DFT results

## LaAl₂ intermetallic in P6/mmm, #191
r2SCAN results
volume: 25.7 Å³ per atom

## sodium aluminum tungsten oxide (NaAlW₂O₈) in P2/c, #13
r²SCAN+U results
volume: 11.2 Å³ per atom

## AgInTeSe in I2₁2₁2₁, #24
r²SCAN+rVV10 results
volume: 30.5 Å³ per atom

## PbSi₃Te₄ in Pm3̄m, #221
r²SCAN+rVV10 results
volume: 27.1 Å³ per atom

## Pb18TiSnO22 in I4, no spin
HSE06+D3 results
volume: 17.8 Å³ per atom

## Ti4N3 in Cmmm
r2SCAN results
volume: 10.7 Å³ per atom

## Fe₃Al₂ intermetallic in Fdd2, #43
r2SCAN results
volume: 12.7 Å³ per atom

## PbHg7Zn24S32 in Cm
r²SCANh results
volume: 21.2 Å³ per atom

## scandium aluminum nitride (ScAl₃N₄) in Amm2, #38
r2SCAN results
volume: 11.4 Å³ per atom

## lanthanum beryllium scandium sulfide (La₃BeScS₇) in P6₃, #173
HSE06 results
volume: 23.0 Å³ per atom

## YCu8Ga7O16 in C2/m
PBEsol results
volume: 11.4 Å³ per atom

## strontium lead sulfide (SrPb₃S₄) in P4/mmm, #123
r²SCAN+rVV10 results
volume: 26.5 Å³ per atom

## titanium gold antimonide (Ti₆AuSb) in Pm3̄, #200
r2SCAN results
volume: 17.0 Å³ per atom

## OsPt₈Ga₇Sn₈ intermetallic in F4̄3m, #216
r2SCAN results
volume: 19.8 Å³ per atom

## Hg7Cd8WSe8S8 in P1
r²SCAN+rVV10 results
volume: 26.9 Å³ per atom

## gallium aluminum phosphide (GaAl₂P₃) in Cc, #9
B3LYP results
volume: 21.1 Å³ per atom

## Tm₅Ni₂In₄ intermetallic in Pbam, #55
r2SCAN results
volume: 22.2 Å³ per atom

## LaPdZn11 in C2/m
r2SCAN results
volume: 15.9 Å³ per atom

## magnesium nickel silicide (Mg₃Ni₂Si₂) in Pbcm, #57
r2SCAN results
volume: 15.5 Å³ per atom

## IrP₃O₉ in P1̄, #2
r2SCAN results
volume: 13.9 Å³ per atom

## Sr16Mn7ZrMo8O48 in P-1
r²SCAN+U results
volume: 12.9 Å³ per atom

## LuPdGa₂ intermetallic in Cmcm, #63
r2SCAN results
volume: 17.6 Å³ per atom

## cadmium zinc telluride (Cd₇ZnTe₈) in F4̄3m, #216
r²SCAN+rVV10 results
volume: 33.7 Å³ per atom

## ottemannite Sn₂S₃
r²SCAN+rVV10 results
volume: 23.8 Å³ per atom
expt.: volume = 23.28 Å³/atom (diffraction)